Simulation summary

r2SCAN+U predicts that PmNiO3 (Imma) has a density of 7.63 g/cm³, an energy above competing phases of 11 meV/atom and a states at Fermi level of 0.04 per eV per atom.

r²SCAN predicts that CaNi2As2 (P4/nmm, #129) has a shear modulus of 41 GPa and a Young's modulus of 108 GPa.

HSE gives La6Sn3Br2Cl4 (P3m1, #156) a calculated least direct gap of 0.78 eV.

GGA-PBE predicts that ZnZrF6 (Fm-3m) has a net magnetic moment of 0.00 μB/atom.

the Bethe-Salpeter equation (on r2SCAN's bands) gives Ba2ZrGeO6 (Fm-3m, #225) (gap: HSE06) a binding energy of the lowest singlet exciton by the Bethe-Salpeter equation of 0.646 eV, a separation of the lowest singlet from the first that isn't dark of 513 meV and a height of the lowest singlet exciton above the lowest triplet of 160.5 meV.

r²SCAN gives Re3OsN (P6_3mc, #186) an energy of the cheapest swap of two unlike atoms of -0.19 eV.

GGA-PBE predicts that Ba5Si3 (I4/mcm) has a formation energy of -0.35 eV/atom. Experimentally, Ba5Si3 (P4/ncc) has a formation enthalpy of -339 kJ/mol (give or take 0.054, by Knudsen effusion).

r2SCAN+D4 gives CPNBr2 (Pnma) a calculated band gap of 3.16 eV.

PBE0 gives Sr3Sm2Zr4F28 (P21/c) (remark: 4f levels left out) a calculated band gap of 9.03 eV.

r2SCAN+U predicts that Y2Cr3O12 (R32) has a calculated band gap of 2.75 eV.

r²SCAN predicts that baddeleyite-type NbON (P2_1/c, #14) has a density of 6.35 g/cm³, an energy above competing phases of -68 meV/atom and a cohesive energy of 6.68 eV/atom.

r²SCAN gives Gd2Cu2In (P4/mbm) a density of 8.56 g/cm³, an energy above competing phases of -23 meV/atom, a cohesive energy of 4.03 eV/atom and a states at Fermi level of 0.48 per eV per atom.